Computed values

[vdW-DF2] HfPtSn in No. 216: mean atomic volume = 23.3 A^3/atom; vs observed: volume = 20.94 Å³/atom (diffraction)
[GGA-PBEsol] disodium hexatitanate in No. 12: mean atomic volume = 12.1 A^3/atom; vs observed: volume = 12.20 Å³/atom (diffraction)
[B3LYP] C14 ScFe2 in No. 194: mean atomic volume = 15.6 A^3/atom; vs observed: ScFe2 (Fd-3m): volume = 14.53 Å³/atom (diffraction)
[HSE06 hybrid DFT] TmIn3 in Pm-3m: mean atomic volume = 24.2 A^3/atom; vs observed: volume = 23.72 Å³/atom (diffraction)
[DFT-LDA] BaFeF4 in Cmc21: mean atomic volume = 14.0 A^3/atom; vs observed: volume = 15.33 Å³/atom (diffraction)
[PBE0] monoclinic CDP in No. 11: mean atomic volume = 15.0 A^3/atom; vs observed: volume = 14.67 Å³/atom (diffraction)
[LAK] benitoite-type BaTiSi3O9: mean atomic volume = 13.5 A^3/atom; vs observed: volume = 13.31 Å³/atom (diffraction)
[revTPSS] rock salt silver monofluoride in No. 225: mean atomic volume = 14.8 A^3/atom; vs observed: volume = 14.89 Å³/atom (diffraction)